First-principles data

According to r²SCAN+rVV10, Sb3Te5 (I4/mmm, tetragonal) has a formation energy of 0.0 eV/atom.
According to DFT (r2SCAN), Li8TiAl7Si8 (F-43m, cubic) has a largest atomic moment of 0.71 μB, a magnetisation of 0.03 T, a size of the spin polarisation at Fermi level of 100 % and a lead of parallel spins over the best other order of 29 meV per magnetic atom.
At the DFT (r2SCAN) level, Fe3NiP2 (Pmc2_1, orthorhombic) shows a magnetic moment of 0.7 μB/atom.
At the DFT (r2SCAN) level, VNiSi2 (Pnnm, orthorhombic) shows a magnetic moment of 0.0 μB/atom.
According to r²SCAN+rVV10, In2SnO4 (P4212) has a magnetic moment of 0.0 μB/atom.
At the r²SCAN+U level, InTiIrO5 (Pnma) shows a magnetic moment of 0.0 μB/atom.
At the r²SCAN+rVV10 level, Mn4Fe3Sb3 (P-3m1, trigonal) shows a formation energy of -0.1 eV/atom.
At the DFT (r2SCAN) level, Ti10NbW2MoN14 (P1, triclinic) shows a formation energy of -1.5 eV/atom.
According to DFT-PBEsol, In3AlBi4 (P-43m, cubic) has a density of 6.89 g/cm³, an energy above competing phases of 79 meV/atom and a states at Fermi level of 0.04 per eV per atom.
At the hybrid DFT (HSE06) level, Ag4WO5 (I-4, tetragonal) shows a formation energy of -0.9 eV/atom.
At the r²SCAN+rVV10 level, strontium carbide (Cmce, orthorhombic) shows a magnetic moment of 0.0 μB/atom.
At the a learned potential, quasi-harmonic to first order, on a structure that the potential relaxed and DFT didn't level, Ag3CuTeS (P2_1, monoclinic) shows a mean linear thermal expansion at 300 K by a learned potential of 25.6 10⁻⁶/K, a mean Grüneisen parameter at 300 K by a learned potential of 1.81 and a thermal pressure coefficient at 300 K by a learned potential of 3.69 MPa/K.
According to r²SCAN+rVV10, Hg2InSbTe2 (P3m1, trigonal) has a bulk modulus of 39 GPa.
At the DFT (r2SCAN) level, Rb4NaGeO3(NH)(NH2) (P-1) shows a formation energy of -1.1 eV/atom.
At the DFT (r2SCAN) level, the Ca2NiN2 (110) surface (I4/mmm, tetragonal) shows a surface energy of 0.8 J/m2.
According to DFT (r2SCAN), YCoZn4 (P-6m2, hexagonal) has a volume of 16 Å³/atom.
At the r²SCAN+rVV10 level, GaP3N6 (P6/mmm) shows a formation energy of -0.3 eV/atom.
According to r²SCAN+rVV10, SbSiSe4 (C2/m, monoclinic) has a calculated band gap of 1.0 eV.
At the r²SCAN+DMFT at 600 K with a fixed double counting, paramagnetic level, Y6Fe3Ni (Cm, monoclinic) (double counting: fixed, bands: r2scan, kelvin: 600) shows a paramagnet's gap by DMFT of 0.0 eV, a paramagnet's largest lasting local moment along one axis by DMFT of 1.30 μB and a largest instantaneous local moment along one axis by DMFT of 2.12 μB.
According to DFT (r2SCAN), LaGa3O3 (P1, triclinic) has a magnetic moment of 0.0 μB/atom.
At the PBEsol+DMFT at 600 K with a fixed double counting, paramagnetic level, CaYCo2N2 (P-4m2, tetragonal) (double counting: fixed, bands: pbesol, kelvin: 600) shows a paramagnet's gap by DMFT of 0.0 eV, a mass enhancement by DMFT of 2.91, an electronic heat capacity coefficient γ by DMFT, per formula unit of 55.0 mJ/(mol K²), a paramagnet's largest lasting local moment along one axis by DMFT of 1.02 μB and a largest instantaneous local moment along one axis by DMFT of 1.64 μB.
At the r²SCAN+rVV10 level, the B8 magnesium telluride (10-12) surface shows a surface energy of 0.6 J/m2.
According to DFT (r2SCAN), Ba2MnAlN3 (P21) has a calculated band gap of 0.9 eV.
At the DFT (r2SCAN) level, ScGaO2 (P-3, trigonal) shows a formation energy of -2.7 eV/atom.
According to DFT (r2SCAN), CaYTiNbO6 (Cc, monoclinic) has a calculated band gap of 0.0 eV.
At the r²SCAN+rVV10 level, InHfSbS5 (Pnma) shows a volume of 24 Å³/atom.
At the DFT (r2SCAN) level, Ti4Fe3Ir2Sb3 (R3m, rhombohedral) (remark: the magnetic order is undecided) shows a largest atomic moment of 2.15 μB, a magnetisation of 0.19 T and a size of the spin polarisation at Fermi level of 20 %.
At the DFT (r2SCAN) level, MgInZrN3 (P21/m) shows a density of 6.35 g/cm³, an energy above competing phases of 72 meV/atom and a cohesive energy of 5.06 eV/atom.
At the hybrid DFT (HSE06) level, LiSrLa5Mo2Tc3O18 (P1, triclinic) shows a volume of 13 Å³/atom.
At the r²SCAN+rVV10 level, the Cs4SnTe4 (310) surface (I-42m, tetragonal) shows a surface energy of 0.1 J/m2.
At the r²SCAN+U level, PrEuTiO4 (Pccn, orthorhombic) shows a volume of 14 Å³/atom.
Measurements on V2O5 (Pmmn) find a smallest direct gap of 2.3 eV (powder, diffuse reflectance). At the hybrid DFT (HSE06) level, vanadium pentoxide (Cm, monoclinic) shows a calculated least direct gap of 1.46 eV.